DFT results

* TiRhCoZn in No. 216, under 20 GPa pressure: PET-MAD-S 1.6 (machine-learned potential) volume 11.9 Å³ per atom
* ordered In0.5Ga0.25Al0.25Sb in No. 156: DFT (r2SCAN) volume 32.1 Å³ per atom
* GdPd2In in No. 225, (001) plane strained biaxially by +1%: hybrid DFT (HSE06) volume 20.0 Å³ per atom [expt.: unstrained GdPd2In (Fm-3m): volume 19.27 Å³/atom (diffraction)]
* Rb2KTcO4 in No. 82, under 7.5 GPa pressure: optB88-vdW volume 17.0 Å³ per atom
* Sb4Se4BrCl3 in P3m1: rVV10 volume 29.2 Å³ per atom
* ordered SrScIn0.75Ga0.25 in No. 107, uniaxial [110] strain of -1%: optPBE-vdW volume 31.3 Å³ per atom
* Y6Zn4AlGa in C2/m: DFT (r2SCAN) volume 22.8 Å³ per atom
* SnO2 in No. 12: SevenNet-l3i5 (machine-learned potential) volume 13.3 Å³ per atom [expt.: SnO2 (P42/mnm): volume 11.92 Å³/atom (diffraction)]